First-principles data

| Formula | Space group | System | Method | Remark | Result | lab value |
|---|---|---|---|---|---|---|
| FePt3 | I4/mmm | - | LDA | not the ground state | atomic volume 14 Å^3/atom | FePt3 (Pm-3m): volume = 14.42 Å³/atom (diffraction) |
| URhIn | P-62m | - | HSE06 | doubtful: it includes the strain energy of another functional's geometry | formation energy from the elements -0.8 eV atom⁻¹ | - |
| ZnGeF6 | P-31c | - | GLLB-SC | - | theoretical electronic band gap 8.1 eV | - |
| InB3N4 | Amm2 | - | GFN1-xTB (tight binding) | doubtful: it relaxed to a cell whose proportions differ from the given one's by over 8%; without LO-TO splitting | top zone-centre optical mode 1375 cm⁻¹ | - |
| intermetallic Mn₂CoPt₂Pd₃ | Amm2, no. 38 | P = 10 GPa | PBEsol+DMFT | - | maximum PM-phase persistent d-shell moment 3.788 Bohr magnetons; maximum short-time (τ = 0) d-shell moment 3.914 Bohr magnetons | - |
| zinc phosphide (ZnP₂) | Pna2₁, no. 33 | P = 20 GPa | r2SCAN | - | atomic volume 16 Å^3/atom | ZnP2 (P43212) at ambient pressure: volume = 19.82 Å³/atom (diffraction) |
| copper silver selenide (CuAgSe₃) | C2, no. 5 | - | r2SCAN | - | formation energy from the elements 0.0 eV atom⁻¹ | - |
| intermetallic YZnSn | P6₃/mmc, no. 194 | (0001)-plane biaxial strain: -0.5% | AM05 | - | density of states N(E) averaged over approximately E_F ± 0.2 eV 0.473 states/eV per atom | - |
| S₂Se₂V₅ | C2/m, no. 12 | (001)-plane biaxial strain: +1.2% | PET-OMat-S (machine-learned potential) | - | atomic volume 15 Å^3/atom | - |
| CuAl8 | I4/mmm | +1% biaxial strain in the (001) plane | EAM (force field) | - | strain energy 0.747 meV per atom; mean in-plane stress (negative in compression) 0.779 GPa | - |
| magnesium aluminum bismuth oxide (Mg₂AlBiO₆) | R3, no. 146 | - | DSH | - | absorption edge at α = 10 μm⁻¹ 4.191 eV; R at 589 nm 12.26 %; index of refraction n for 589 nm light 2.078; extinction coefficient at 589 nm 0.000; index of refraction n for 193 nm light 1.723; extinction coefficient at 193 nm 0.711 | - |
| calcium silver tin sulfide (CaAg₂SnS₄) | I222, no. 23 | - | PBEsol | - | formation energy from the elements -0.7 eV atom⁻¹ | - |
| calcium tin oxide (Ca₂SnO₄) | Pbam, no. 55 | - | r2SCAN | - | m_e* 0.38 mₑ | - |
| silver scandium sulfide (AgScS₂) | P3m1, no. 156 | - | r2SCAN | - | C13 55.53 GPa; C33 124.0 GPa; C44 10.36 GPa; Poisson's ratio (Hill) 0.373; v_L (polycrystal) 4.856 km/s; polycrystalline transverse sound velocity 2.188 km/s | - |
| lithium mercury thallium telluride (LiHg₂TlTe₄) | Ama2, no. 40 | - | PBEsol | - | formation energy from the elements -0.3 eV atom⁻¹ | - |
| BiClH₂I₃Sc | P3m1, no. 156 | - | r2SCAN+D3(BJ) | - | directional harmonic mean hole mass ⟨1/m_h*⟩⁻¹ 0.176 mₑ | - |
| C₁₇H₂₂B₁₀ | P1̄, no. 2 | P = 1 GPa | HSE06+D3 | - | m_e* 3.89 mₑ | - |
| C₉H₉ClO₃ | P2₁, no. 4 | P = 1.5 GPa | LDA | - | directional harmonic mean hole mass ⟨1/m_h*⟩⁻¹ 2.084 mₑ | - |
| intermetallic In₂CoNiBi₂ | R3m, no. 160 | - | MACE-MPA-0 (machine-learned potential) | without LO-TO splitting | top zone-centre optical mode 155 cm⁻¹ | - |
| intermetallic CoNiAg₂ | P6̄m2, no. 187 | - | HSE06 | doubtful: the cell isn't fully relaxed | formation energy from the elements 0.2 eV atom⁻¹ | - |
| intermetallic Au₂Sn₃Pb | Pn3̄m, no. 224 | - | HISS | - | theoretical electronic band gap 0.0 eV | - |
| intermetallic AlNbRu₄Co₂ | Pmm2, no. 25 | - | r2SCAN | - | atomic volume 13 Å^3/atom | - |
| intermetallic NbRu₄Al₃ | Cmmm, no. 65 | - | PET-MAD-S 1.6 (machine-learned potential) | - | atomic volume 14 Å^3/atom | - |
| PSeO | I4/mmm | - | mBEEF | - | theoretical electronic band gap 0.0 eV | - |
| GeLi₂S₂Se₂Zn | Fmm2, no. 42 | - | r2SCAN | doubtful | m_e* 0.37 mₑ | - |
| CuVO3 | Im-3 | -3% biaxial strain in the (001) plane, other dimensions held | r2SCAN | - | density of states N(E) averaged over approximately E_F ± 0.4 eV 0.432 states/eV per atom; mean in-plane stress (negative in compression) -20.96 GPa | - |
| intermetallic Nb₅MoCo₄ | P4/mmm, no. 123 | - | PBEsol | - | atomic volume 14 Å^3/atom | - |
| Ti4NiGaN2 | P-6m2 | - | BLYP | - | density of states N(E) averaged over approximately E_F ± 0.2 eV 0.753 states/eV per atom | - |
| O₅Os₂P | I4₁/amd, no. 141 | - | r2SCAN | - | atomic volume 12 Å^3/atom | - |
| C₄H₈N₂O₂S | P1̄, no. 2 | - | r2SCAN+D4 | doubtful | m_e* 3.73 mₑ | - |
| LaCo2P | Cmmm | no spin | PBEsol | - | density of states N(E) averaged over approximately E_F ± 0.4 eV 0.829 states/eV per atom; energy relative to the ferromagnetically initialized state 1.56 meV per Co atom | - |
| barium erbium nickel oxide (BaEr₂NiO₅) | Immm, no. 71 | - | HSEsol | - | largest on-site spin moment 2.973 Bohr magnetons | ordered moment = 7.9 μB (for Er, 4 K, neutron powder diffraction) |